Computed values

DFT-r2SCAN gives LuNiGe₂Si (Cmmm, orthorhombic) a cell volume per atom of 16.7 Å³ per atom. DFT-r2SCAN gives silver lutetium telluride (AgLuTe₂) (P4̄n2, tetragonal) a cell volume per atom of 29.4 Å³ per atom. DFT-r2SCAN predicts that sodium hexafluorophosphate (R3̄m, rhombohedral) has a cell volume per atom of 11.4 Å³ per atom. As measured, NaPF6 (Fm-3m) has a volume of 13.79 Å³/atom (diffraction). DFT-r2SCAN predicts that sodium zinc gallium hydride (Na₂ZnGaH₂) (R3m, rhombohedral) has a cell volume per atom of 16.8 Å³ per atom. DFT-r2SCAN gives rubidium palladium fluoride (Rb₃PdF₅) (P4/mbm, tetragonal) a cell volume per atom of 19.6 Å³ per atom. r2SCAN+rVV10 gives wurtzite copper monoiodide (P6₃mc, hexagonal) a cell volume per atom of 26.7 Å³ per atom. When CuI (P63mc) is measured, the volume is 28.51 Å³/atom (diffraction). DFT-r2SCAN predicts that BaHS(BH₄) (Cm, monoclinic) has a cell volume per atom of 14.7 Å³ per atom. DFT-r2SCAN gives Cd₃PoSe₂ (Imm2, orthorhombic) a cell volume per atom of 31.8 Å³ per atom.